Calculated properties

In the lab, Ba (Im-3m) shows a volume of 63.44 Å³/atom (300 K, diffraction). At the PET-OMAD-S (machine-learned potential) level, Ba in Cmcm shows a volume of 57.7 Å³ per atom.
According to PET-OMAD-S (machine-learned potential), Pb2CdSnTe4 in P4mm (-2.4% biaxial strain in the (110) plane) has a lowest optical phonon at the zone centre (negative if imaginary) of -29.13 cm⁻¹.
At the MACE-MPA-0 (machine-learned potential) level, NiMgZn5 in P4/mmm shows a volume of 16.0 Å³ per atom.
At the HSE level, CaNiGa2 in Cmcm shows a computed band gap of 0.00 eV.
According to GGA-PBEsol, KAg2PSe4 in I-42m (remark: without LO-TO splitting) has a highest zone-center phonon frequency of 398 cm⁻¹.
At the HSE level, RhNiCd2 in P4/mmm shows an elastic Debye temperature of 312.1 K.
At the r²SCAN level, Hf2VIrO8 in Cmm2 shows a bulk modulus of 245 GPa.
Experiment gives unstrained SiC (3C, F-43m) a smallest direct gap of 6.0 eV (298 K). According to r²SCAN, 2H-SiC in P63mc (+3% shear strain between [1-100] and [11-20]) has a computed smallest direct gap of 4.355 eV.
At the GGA-PBEsol level, Al8CuIr3 in P422 (remark: doubtful: the cell and its end members may not have kept one structure) shows an energy of mixing from Al2Cu and Al2Ir in the I4/mcm structure of 28.20 meV/atom.
According to HSE, Cs3RbS2 in P-4m2 has a computed smallest direct gap of 2.858 eV.
When CsAu (Pm-3m) is measured, the volume is 38.71 Å³/atom (diffraction). According to optPBE-vdW, CsAu in Fm-3m has a volume of 49.9 Å³ per atom.
According to HSE, Cu in Fm-3m (+0.5% biaxial strain in the (110) plane) has a density of states within about 0.2 eV of the Fermi level of 0.224 states/eV per atom and a mean Fermi velocity of 14.53 10⁵ m/s.